Simulation summary

LDA predicts that Co1 Cu1 Ti2 [P4/mmm, tetragonal] has an average DOS within approximately ±0.2 eV of the Fermi level of 1.317 states/eV per atom and a ⟨vF⟩ of 2.415 10⁵ m/s.

MS2 gives NiPt [R-3m] an average DOS within approximately ±0.2 eV of the Fermi level of 0.450 states/eV per atom, a ⟨vF⟩ of 6.690 10⁵ m/s, a near-EF spin polarization of -18.66 % and a maximum local spin moment of 1.030 μB. In experiments on Ni0.5Pt0.5 (alloy, Fm-3m), the ordered moment is 0.28 μB (for Ni, magnetic diffuse neutron scattering).

r²SCAN+rVV10 gives TiMo [R-3m] an average DOS within approximately ±0.2 eV of the Fermi level of 1.152 states/eV per atom and a ⟨vF⟩ of 4.269 10⁵ m/s.

PBE predicts that N5 Nb2 Ta1 Zr2 [Imm2, orthorhombic] has an average DOS within approximately ±0.2 eV of the Fermi level of 0.404 states/eV per atom.

LDA predicts that Mo1 O6 W1 [P4/mmm, tetragonal] (remark: doubtful) has an average DOS within approximately ±0.2 eV of the Fermi level of 0.089 states/eV per atom.

WC gives Mo1 N4 Nb2 Zr1 [P2/m, monoclinic] (with the lattice vectors of TiNb2MoN4) an average DOS within approximately ±0.2 eV of the Fermi level of 0.273 states/eV per atom.

PBE gives rock-salt lanthanum monoselenide an average DOS within approximately ±0.2 eV of the Fermi level of 0.634 states/eV per atom and a ⟨vF⟩ of 6.513 10⁵ m/s.

PBE gives InAs (indium monoarsenide) [P63/mmc, hexagonal] an average DOS within approximately ±0.2 eV of the Fermi level of 0.429 states/eV per atom, a ⟨vF⟩ of 7.370 10⁵ m/s and a total energy per atom referenced to the wurtzite (B4) structure of 232.6 meV/atom.

revTPSS gives ZrHfN2 [P4/mmm] (on the lattice of ZrTiN2) an average DOS within approximately ±0.2 eV of the Fermi level of 0.287 states/eV per atom and a ⟨vF⟩ of 10.65 10⁵ m/s.

PBEsol gives D022 zirconium trialuminide (with the lattice vectors of ZrGa3) an average DOS within approximately ±0.2 eV of the Fermi level of 0.309 states/eV per atom, an intraband plasma frequency ωp (isotropic average) of 4.697 eV, a Drude plasma frequency for light polarized along c of 4.393 eV, a ρ0λ averaged over transport directions of 15.70 10⁻¹⁶ Ω m², an in-plane ρ0 × λ (⊥ c) of 15.21 10⁻¹⁶ Ω m² and a ρλ product along [001] of 16.77 10⁻¹⁶ Ω m².

PBE predicts that Al3 C3 In1 [P-6m2, hexagonal] (-1.5% uniaxial strain parallel to [1-100]) has an average DOS within approximately ±0.2 eV of the Fermi level of 0.287 states/eV per atom, a strain energy of 1.380 meV/atom and a longitudinal stress in uniaxial tension (+) or compression (−) of -2.049 GPa.

PBE predicts that Cd2 Mg1 Te5 Zn2 [C2/m, monoclinic] has an average DOS within approximately ±0.2 eV of the Fermi level of 0.398 states/eV per atom.

PBE gives WC-type chromium monocarbide [P-6m2, hexagonal] an average DOS within approximately ±0.2 eV of the Fermi level of 0.325 states/eV per atom and a ⟨vF⟩ of 3.614 10⁵ m/s.

PBEsol predicts that C2 Nb1 Ta1 [P-6m2, hexagonal] (+1% uniaxial strain parallel to [11-20]) has an average DOS within approximately ±0.2 eV of the Fermi level of 0.438 states/eV per atom, a ⟨vF⟩ of 6.062 10⁵ m/s and a longitudinal stress in uniaxial tension (+) or compression (−) of -0.477 GPa.

r2SCAN gives PdNiV [P4/nmm] an average DOS within approximately ±0.2 eV of the Fermi level of 0.847 states/eV per atom, a near-EF spin polarization of 58.60 % and a maximum local spin moment of 1.427 μB.

rev-vdW-DF2 gives PdMg2 [Fm-3m] an average DOS within approximately ±0.2 eV of the Fermi level of 0.323 states/eV per atom and a ⟨vF⟩ of 10.10 10⁵ m/s.

PW91 gives C1 N3 V2 W2 [Pmm2, orthorhombic] (biaxially strained by +2% in the (001) plane) an average DOS within approximately ±0.2 eV of the Fermi level of 0.324 states/eV per atom, a strain energy of 18.52 meV/atom and a mean biaxial stress (tension positive) of 14.59 GPa.

optB88-vdW predicts that Ti4CN [I-4m2] (-1% biaxial strain in the (001) plane) has an average DOS within approximately ±0.2 eV of the Fermi level of 0.520 states/eV per atom.

PBEsol gives Hf1 N4 Nb1 Ti2 [P4mm, tetragonal] (biaxially strained by -0.75% in the (100) plane) an average DOS within approximately ±0.2 eV of the Fermi level of 0.392 states/eV per atom, a strain energy of 2.229 meV/atom and a mean biaxial stress (tension positive) of -4.349 GPa.

LDA predicts that Ag3 In4 Sn1 [Pm, monoclinic] (+2% uniaxial strain parallel to [001]) has an average DOS within approximately ±0.2 eV of the Fermi level of 0.354 states/eV per atom and a longitudinal stress in uniaxial tension (+) or compression (−) of 0.611 GPa.

PBE predicts that NbP (niobium monophosphide) [F-43m, cubic] has an average DOS within approximately ±0.2 eV of the Fermi level of 1.077 states/eV per atom and a relative total energy (I41md phase taken as zero) of 955.0 meV/atom.

LDA gives FeCoB2 [Amm2] (+2% uniaxial strain along [100], other dimensions held) an average DOS within approximately ±0.2 eV of the Fermi level of 0.701 states/eV per atom, a ⟨vF⟩ of 1.921 10⁵ m/s, a near-EF spin polarization of -35.56 % and a maximum local spin moment of 0.837 μB.

PBEsol gives Cu1 Sn4 [Ccce, orthorhombic] (biaxially strained by +1.5% in the (010) plane) (remark: doubtful) an average DOS within approximately ±0.2 eV of the Fermi level of 0.498 states/eV per atom.

r2SCAN predicts that C1 N3 Nb3 Zr1 [Pm, monoclinic] ((001)-plane biaxial strain: +2.4%, cell clamped out of plane) has an average DOS within approximately ±0.2 eV of the Fermi level of 0.410 states/eV per atom.

WC predicts that Bi1 O3 Ti1 [Pm-3m, cubic] (at 6 GPa) has an average DOS within approximately ±0.2 eV of the Fermi level of 0.432 states/eV per atom.

PBEsol gives Al1 Mn2 Ta1 [Fm-3m, cubic] an average DOS within approximately ±0.2 eV of the Fermi level of 0.770 states/eV per atom, a ⟨vF⟩ of 2.286 10⁵ m/s, a near-EF spin polarization of -93.06 % and a maximum local spin moment of 1.133 μB.

PBEsol gives Nb1 Si4 Ti1 W2 [Pmm2, orthorhombic] an average DOS within approximately ±0.2 eV of the Fermi level of 0.472 states/eV per atom.

PBEsol predicts that Mn2NiZn [P4/mmm] has an average DOS within approximately ±0.2 eV of the Fermi level of 0.675 states/eV per atom, a ⟨vF⟩ of 3.132 10⁵ m/s, a near-EF spin polarization of -48.10 % and a maximum local spin moment of 3.171 μB.

revTPSS predicts that Cu1 Rh1 [Cmmm, orthorhombic] has an average DOS within approximately ±0.2 eV of the Fermi level of 1.254 states/eV per atom and a ⟨vF⟩ of 3.497 10⁵ m/s.

MS2 predicts that CuO (copper monoxide) [P42/mmc, tetragonal] has an average DOS within approximately ±0.2 eV of the Fermi level of 0.524 states/eV per atom and a ⟨vF⟩ of 3.190 10⁵ m/s.

PBE predicts that Mn2 Se1 Te1 [P-6m2, hexagonal] (remark: doubtful) has an average DOS within approximately ±0.2 eV of the Fermi level of 0.088 states/eV per atom.

SCAN gives TiTaCSi [R3m] an average DOS within approximately ±0.2 eV of the Fermi level of 0.571 states/eV per atom and a ⟨vF⟩ of 4.572 10⁵ m/s.